[DFT-PBEsol] tetragonal Sr₃Ga₂O₆ [I4/mmm]: volume = 13.5 Å³ per atom
[DFT-r2SCAN] TaB [Cmcm], +0.8% biaxial strain in the (001) plane: volume = 11.4 Å³ per atom [observed: unstrained TaB (Cmcm): volume = 11.21 Å³/atom (diffraction)]
[DFT-HSE06] orthorhombic MgSi₂O₅ [Cmcm]: volume = 9.5 Å³ per atom
[HSE12s] monoclinic ordered MoIn₀.₅Ga₀.₅O₃ [Pm]: volume = 13.1 Å³ per atom
[DFT-r2SCAN] tetragonal Y₂BiO₂ [I4/mmm], under uniaxial strain of +1.5% in the [100] direction (remark: doubtful: the k-mesh, or the interpolation on it, may be too coarse): volume = 20.3 Å³ per atom
[rev-vdW-DF2] triclinic Nb₂TiSnS₈ [P1̄]: volume = 20.8 Å³ per atom
[DFT-r2SCAN] SrAl2O4 [Ama2]: volume = 13.8 Å³ per atom [observed: SrAl2O4 (P21): volume = 13.71 Å³/atom (diffraction)]
[PET-OMAD-S (machine-learned potential)] PtZn5 [P2/m]: volume = 13.8 Å³ per atom
[DFT (LDA)] hexagonal ScCuSi [P6₃/mmc], biaxial ε_∥ = +1.6%, (0001) plane: volume = 15.3 Å³ per atom
[r2SCAN+rVV10] trigonal Ge₅SnS₅Te [P3m1], biaxial ε_∥ = -2.4%, (0001) plane (remark: doubtful: it relaxed to a cell whose proportions differ from the given one's by over 8%): volume = 24.2 Å³ per atom
[PET-OMat-S (machine-learned potential)] rhombohedral MnMgC₂O₆ [R3̄]: volume = 10.2 Å³ per atom
[DFT-r2SCAN] monoclinic ordered LaHf₀.₅Zr₀.₅Ge [C2/m]: volume = 25.3 Å³ per atom
[DFT-r2SCAN] trigonal ordered Ba₀.₅Sr₀.₅ZnSi₀.₅Ge₀.₅ [P3m1]: volume = 25.7 Å³ per atom
[r2SCAN+rVV10] tetragonal Ti₂Mo [I4/mmm]: volume = 16.3 Å³ per atom
[PET-OMat-S (machine-learned potential)] rhombohedral Sc₃Y₂Al₂N₇ [R3̄m]: volume = 11.5 Å³ per atom
[DFT-PBEsol] cubic CsK₂P [Fm3̄m]: volume = 32.6 Å³ per atom
[DFT-PBEsol] trigonal ordered ZnS₀.₂₅Se₀.₇₅ [P3m1], pressure: 6 GPa: volume = 20.0 Å³ per atom
[DFT-PBEsol] tetragonal SrCdIn₂Ge [I4mm]: volume = 25.9 Å³ per atom
[DFT-PBEsol] triclinic InB₄PSb₃As [P1]: volume = 17.8 Å³ per atom
[r2SCAN+D3(BJ)] hexagonal WHf₃S₈ [P6̄m2]: volume = 21.0 Å³ per atom
[DFT-PBEsol] In3Al2NSb4 [Imm2]: volume = 27.2 Å³ per atom
[MACE-MPA-0 (machine-learned potential)] tetragonal yttrium orthoniobate [I4₁/a], under uniaxial strain of -1.5% in the [001] direction: volume = 12.9 Å³ per atom [observed: unstrained YNbO4 (C2/c): volume = 12.22 Å³/atom (diffraction)]
[DFT-r2SCAN] tetragonal HfNiCu [I4mm]: volume = 14.4 Å³ per atom
[DFT-HSE06] wurtzite MgSe [P63mc], +0.75% uniaxial strain along [1-100]: volume = 26.3 Å³ per atom
[DFT-PBEsol] chalcopyrite lithium indium ditelluride: volume = 32.4 Å³ per atom
[DFT-r2SCAN] tetragonal Hf₈Rh₂AgAu [I4/mmm]: volume = 19.5 Å³ per atom
[DFT-r2SCAN] monoclinic Mn₁₀PbSi [C2/m]: volume = 15.4 Å³ per atom
[PET-MAD-S 1.6+D3(BJ) (machine-learned potential)] hexagonal BaInBO₃F₂ [P6₃/m]: volume = 13.1 Å³ per atom
[HISS] cubic MnSn [P2₁3]: volume = 21.7 Å³ per atom
[MACE-MPA-0 (machine-learned potential)] cubic trisodium antimonide [Fm3̄m], under uniaxial strain of -0.5% in the [001] direction: volume = 26.2 Å³ per atom [observed: unstrained Na3Sb (P63/mmc): volume = 29.48 Å³/atom (diffraction)]
[r2SCAN+D3(BJ)] trigonal InGa₂Al₃Se₃S₃ [P31m]: volume = 24.0 Å³ per atom
[CHGNet 0.3.0 (machine-learned potential)] trigonal NiCu₂ [P3̄m1], under uniaxial strain of +0.75% in the [112̄0] direction: volume = 11.4 Å³ per atom